compound; space group; case; theory; remark; result; experiment
Cd1 Mg6 S7; R-3m, no. 166; -; MACE-MPA-0 (machine-learned potential); -; lowest ω_opt(Γ) (< 0 if imaginary) 50.58 cm⁻¹; -
MnFe2Pt4Ni5; Pmmm; -; r²SCAN; -; "electronic density of states near the Fermi level (within about 0.4 eV) 0.561 states/eV per atom; spin polarization ratio near the Fermi energy -38.11 %; largest on-site spin moment 3.807 μB"; -
Rb2 Se3; Cmc21, no. 36; -; SevenNet-l3i5 (machine-learned potential); -; cell volume per atom 36 Å3/atom; volume 34.02 Å³/atom (diffraction)
ordered Si0.25Ge0.75; P-4m2, no. 115; +3.6% (001) biaxial strain; Tersoff (force field); -; "energy difference ΔE with respect to the unstrained lattice 25.45 meV atom⁻¹; average in-plane stress (σxx + σyy)/2 (tensile > 0) 4.915 GPa"; -
La1 O3 V1; R-3c, no. 167; -; r²SCAN; -; "electronic density of states near the Fermi level (within about 0.2 eV) 0.534 states/eV per atom; spin polarization ratio near the Fermi energy 100 %; largest on-site spin moment 1.808 μB"; La1 O3 V1 (distorted perovskite): ordered moment 1.3 μB (for V, 4.2 K, neutron diffraction)
Te1 Zn1; -; -; PBE; without LO-TO splitting; top zone-centre optical mode 168 cm⁻¹; highest zone-centre phonon 177 cm⁻¹ (zinc blende, single crystal, 300 K, off-resonance Raman)
HgMgS2; P3m1; -; PBE; -; "reciprocal of the direction-averaged inverse hole effective mass 0.342 mₑ; Hill-averaged shear modulus GH 16.85 GPa; E_Hill 45.68 GPa; c11 77.02 GPa; c12 44.71 GPa"; -
La2ZnTiO6; R-3; -2% biaxial strain in the (0001) plane; LDA; doubtful; electron effective mass m* 3.17 mₑ; -
CdHg4SeTe4; R-3m; -; MACE-MPA-0 (machine-learned potential); -; lowest ω_opt(Γ) (< 0 if imaginary) -57.88 cm⁻¹; -
Hf3WO8; Pmmm; +1% biaxial strain in the (001) plane; CHGNet 0.3.0 (machine-learned potential); -; "energy difference ΔE with respect to the unstrained lattice 1.869 meV atom⁻¹; average in-plane stress (σxx + σyy)/2 (tensile > 0) 2.869 GPa"; -
Mo1 S3 Te1 W1; P3m1, no. 156; (0001) plane strained biaxially by +3%, remaining dimensions unchanged; PBE+D3(BJ); -; lowest ω_opt(Γ) (< 0 if imaginary) 28.94 cm⁻¹; -
Hf1 Mo1 N2; P-6m2, no. 187; +1% (0001) biaxial strain; PET-MAD-S 1.6 (machine-learned potential); without LO-TO splitting; top zone-centre optical mode 639 cm⁻¹; -
Ge1 Hf1 O4; I-4m2, no. 119; -; PBE; doubtful: it includes the strain energy of another functional's geometry; formation energy per atom -2.5 eV per atom; -
Au1 Co1 Si4; R-3m, no. 166; -; PET-OMAD-S (machine-learned potential); -; cell volume per atom 15 Å3/atom; -
dhcp Pd; P63/mmc; -; SevenNet-0 (machine-learned potential); -; cell volume per atom 15 Å3/atom; Pd (Fm-3m): volume 14.75 Å³/atom (diffraction)
Co2 Fe1 Sn3; Cmmm, no. 65; -; PBE; -; magnetic moment per atom 0.3 Bohr magnetons per atom; -